B20 NiSi (P213), (001) surface, 6.7 Å film | PET-OMat-S (machine-learned potential) | surface energy γ 0.89 J/m²
PtNiGeSi (Pmn21), (010) surface, 10.8 Å film | r²SCAN | work function 4.82 eV
BN (P-6m2), neutral N vacancy (site 2 of 2), 48-atom cell, B-rich | rev-vdW-DF2 | ΔEf 5.18 eV
Nb2W2CN3 (Pm), neutral V(N) (site 3 of 3), 24-atom supercell, referenced to the pure elements | r²SCAN | ΔEf 3.30 eV
Cs3RbAs4O8 (Pm) | PBE+D3(BJ) | formation enthalpy -1.53 eV atom⁻¹
FeNiO2 (P4/mmm) | PET-OMat-S (machine-learned potential) | atomic volume 10.0 Å³/atom
AlCl3 (Pm-3m) | vdW-DF-cx | me* 0.20 m0
In4PAs2Sb (Pmm2), neutral V(In) (next to 2 As and 2 P), supercell size: 32 atoms | HSEsol | computed electronic gap between occupied and empty levels 0.000 eV | largest on-site spin moment 0.198 Bohr magnetons
GeSi3 (11-20) surface (R3m), 3.9 Å film with H-terminated surfaces | r²SCAN | ionization potential (IP) 5.20 eV
Cu2CaO2 (I41/amd), N(O), with 12.5% nitrogen | PBE | net magnetic moment of the simulation cell (spin only) 0.959 Bohr magnetons | largest on-site spin moment 0.151 Bohr magnetons
TiNbCo6 (P4/mmm), Ta(Nb), 1/4 substitution | r²SCAN | cell parameter a 3.576 Å | lattice constant c 7.132 Å | average distance from the dopant site to its 12 nearest neighbors 2.539 Å | relative variation of the volume per atom 0.022 %
C14 ScOs2, Mg(Sc), 1/12 substitution | PBEsol | density of states within about 0.4 eV of the Fermi energy 0.886 states/eV per atom
ScTaGe2Te2 (P4mm), neutral Te vacancy (5-fold site), 24-atom cell | PBEsol | average outward relaxation of the first-neighbor shell around the defect 0.012 Å | max. displacement of host atoms 0.095 Å
SnGeO4 (100) surface (Cmmm), 13.1 Å thick | PBE0@PBE | computed minimum direct energy gap 2.849 eV
Al2CTe, (11-20) film, about 7 Å thick (on the ordered crystal's own axes), with S for the outermost Te | LDA | conduction band minimum below the vacuum level 4.13 eV
Cd2SeTe (100) surface (Pmn21), 6.7 Å thick | PBE0@PBE | ionization potential (IP) 6.49 eV
TiNbN2 (001) surface (I41/amd), 4.3 Å thick | optB86b-vdW (remark: doubtful: it includes the strain energy of another functional's geometry) | surface energy γ 1.68 J/m²
CuO (P42/mmc), (101) surface, 10.1 Å film | PBEsol | work function 5.48 eV [experiment: CuO (C2/c): work function 5.34 eV (photoemission)]
RbBiO2 (001) surface (C2/c), 7.6 Å thick | PBEsol (remark: doubtful: it includes the strain energy of another functional's geometry) | surface energy γ 0.38 J/m²
BiSb3Se2Te2S2 (Cm) | PBE+D3(BJ) | average distance d_avg from Te to the 3 nearest atoms 3.026 Å | average distance d_avg from S to the 3 nearest atoms 2.820 Å
In3GaP2As2 (P1), Cd substituting for In (site 2 of 3), 1 in 12 | PET-OMAD-S (machine-learned potential) | substitutional energy 0.68 eV
Hf3Nb2Ga3 (P63/mcm), neutral Nb vacancy, 32-atom cell, from the pure elements | PET-OMat-S (machine-learned potential) | ΔEf 2.57 eV
RbTl2Bi (I4/mmm), neutral V(Rb), 32-atom simulation cell, -0.8% equibiaxial strain parallel to (001) | PBE | density of states within about 0.4 eV of the Fermi energy 0.267 states/eV per atom
face-centered cubic Ni (111) surface, 13.8 Å thick | PBE (remark: doubtful: it includes the strain energy of another functional's geometry) | surface energy γ 1.89 J/m² [experiment: Ni (Fm-3m): mean surface energy 2.28 J/m² (solid-vapor surface)]
Ga5As4Sb (010) surface (Cm), 4.1 Å thick | PBEsol | ionization potential (IP) 5.12 eV
H2Cd2O2BrCl (11-20) surface (P3m1), 9.2 Å thick | HSE06 | computed minimum direct energy gap 3.994 eV
CoAl7 (110) surface (P2/m), 7.2 Å thick | PBEsol | work function 4.08 eV
AgInSTe (R3m), neutral V(In), 28-atom supercell, referenced to the pure elements | PBEsol | ΔEf 1.20 eV
Cd2SiO4 (Pbam) | PBEsol | D_calc 6.931 g/cc | mean distance to the closest neighbouring atom 1.940 Å | cell parameter a 5.421 Å | unit-cell edge length b 9.632 Å | lattice constant c 2.908 Å | average distance d_avg from Si to the 6 nearest atoms 1.846 Å
keatite (SiO2) | MS2 | computed minimum direct energy gap 6.085 eV [experiment: SiO2 (P42/mnm): optical gap 8.75 eV (single crystal, 290 K, optical absorption threshold)]
PbGe7 (Pmm2), neutral Pb(Ge) (site 4 of 5), 32-atom cell, Pb-rich growth conditions | r²SCAN | ΔEf 0.77 eV
t-ZrO2 (100) surface, 7.2 Å thick | vdW-DF-cx | computed band gap Eg 3.45 eV [experiment: bulk ZrO2 (tetragonal, P42/nmc): band gap 5.8 eV]